DFT results

formula  space group  system  theory  remark  result  observed
RuIr2Si2  P-3m1  -  GGA-PBEsol  without LO-TO splitting  highest optical phonon frequency at Γ 385 cm-1  -
AgCuGa2Ti2  P-6m2  P = 12 GPa  HSE  -  computed electronic band gap 0.0 eV  -
monoclinic wolframite-type CuO4W  -  -  r²SCAN  not the ground state  computed electronic band gap 0.6 eV  CuO4W (triclinic, wolframite-related, P-1): band gap 2.3 eV (300 K, optical absorption)
SZn  P3m1  under biaxial strain of -0.5% in the (10-10) plane  GGA-PBEsol  -  strain energy per atom 0.419 meV atom⁻¹; half-trace of the in-plane stress tensor (compression negative) -0.702 GPa  -
Cd3HgSe3Te2Zn  Cm  -  GGA-PBEsol  -  mean atomic volume 29 A^3/atom  -
B2Cl3I3  P-6  P = 1.5 GPa  HSE06+D3  -  computed lowest direct bandgap 3.597 eV  -
BiCsF6Rb2  R3  -  mBEEF  -  formation energy -2.8 eV/atom  -
AgAlSe3SiTe  P1  -  GGA-PBEsol  -  polycrystalline shear modulus in the Voigt-Reuss-Hill approximation 19.78 GPa; VRH-averaged elastic modulus E 50.31 GPa; maximum phonon frequency at Γ (simulation cell) 401.4 cm-1; excess enthalpy over a mechanical mixture of I-4 AgAlSiTe4 and I-4 AgAlSiSe4 9.129 meV atom⁻¹; νH 0.272; isotropic aggregate VP 3.569 km/s  -
CaMo2O5  P21/m  +1.5% biaxial strain in the (100) plane  PET-MAD-S 1.6 (machine-learned potential)  -  min. optical phonon freq. at Γ (imag. as negative) 94.74 cm-1  -
GaNi3  I4/mmm  -  HSE  -  DOS within ~0.2 eV of EF 0.521 states/eV per atom; mean Fermi velocity ⟨vF⟩ 4.195 10⁵ m/s  -
Sc2PdAl6  P-3m1  -  OFR2  -  mean atomic volume 17 A^3/atom  -
Co3PtSc2  R-3m  -  GGA-PBEsol  -  min. optical phonon freq. at Γ (imag. as negative) 105.1 cm-1  -
LuCoPO  P4/nmm  -0.75% biaxial strain in the (001) plane  r²SCAN  -  mean atomic volume 14 A^3/atom  -
MoO6Y3  R-3  -  optB88-vdW  -  net magnetic moment μ 0.0 μB per atom  -
Cl6CsSrTl  P312  -  HSE06+BSE  -  binding energy of the first direct exciton 2.055 eV; spectral position of the lowest-energy bright exciton 2.298 eV  -
KLiSnS2  C2/m  at 2 GPa  HSE  -  min. optical phonon freq. at Γ (imag. as negative) 30.52 cm-1  -
As4SbSc5  Immm  -  r²SCAN  -  lattice parameter a 3.913 Å; cell parameter along the b axis 5.577 Å; unit-cell parameter c 19.70 Å; D_calc 4.993 g/cm³; mean nearest-neighbour distance 2.739 Å  -
BeCd4S2Se3  Imm2  -  PET-OMat-S (machine-learned potential)  -  min. optical phonon freq. at Γ (imag. as negative) 33.22 cm-1  -
CMo3NZr  Imm2  -  GGA-PBEsol  -  DOS within ~0.2 eV of EF 0.502 states/eV per atom; polycrystalline shear modulus in the Voigt-Reuss-Hill approximation 137.9 GPa; VRH-averaged elastic modulus E 349.8 GPa; free-carrier plasma energy averaged over all directions 3.945 eV; directionally averaged resistivity–mean free path product 12.59 10⁻¹⁶ Ω m²; νH 0.268  -
In3NbO4  Imm2  -  r²SCAN  doubtful  hole effective mass (harmonic mean over directions) 0.743 m_e  -
MoNbV4  I-4m2  -  WC  -  DOS within ~0.4 eV of EF 0.888 states/eV per atom  -
Ge7Si3  R3m  (11-20) plane strained biaxially by +2.4%, remaining dimensions unchanged  GGA-PBEsol  -  strain energy per atom 14.16 meV atom⁻¹; half-trace of the in-plane stress tensor (compression negative) 4.095 GPa  -
AlRbSi  P-6m2  -  GGA-PBEsol  -  min. optical phonon freq. at Γ (imag. as negative) 80.47 cm-1  -
O4SrY2  Fd-3m  -  HSE06+BSE  -  n(589 nm) with excitonic effects 1.992  -
Ti3NbAl4  C2  -  r²SCAN  -  mean atomic volume 16 A^3/atom  -
BiSbSc2Ti2  I4mm  -  HSE  -  computed electronic band gap 0.0 eV  -
H2Mg2Te  I4/mmm  -  PET-MAD-S 1.6 (machine-learned potential)  -  elastic stiffness constant C44 14.44 GPa; νH 0.307; isotropic aggregate VP 4.766 km/s; S-wave velocity of the polycrystalline material 2.517 km/s; elastic Debye temperature θD 341.5 K  -
In2LaSc4Te4Y  I4mm  -  GGA-PBEsol  -  mean atomic volume 26 A^3/atom  -
VRuCuAu  Pmmm  -  r²SCAN  doubtful  mean atomic volume 14 A^3/atom  -
GaO4P  I-4  under uniaxial strain of +1.5% in the [110] direction  GGA-PBEsol  -  mean atomic volume 15 A^3/atom  unstrained GaO4P (P3121): volume 12.74 Å³/atom (293 K, diffraction)
GeK2Na2O4  C2/m  -  GGA-PBEsol  doubtful  hole effective mass (harmonic mean over directions) 1.017 m_e  -
TaW2Ru2  I4/mmm  -  r²SCAN  -  formation energy 0.1 eV/atom  -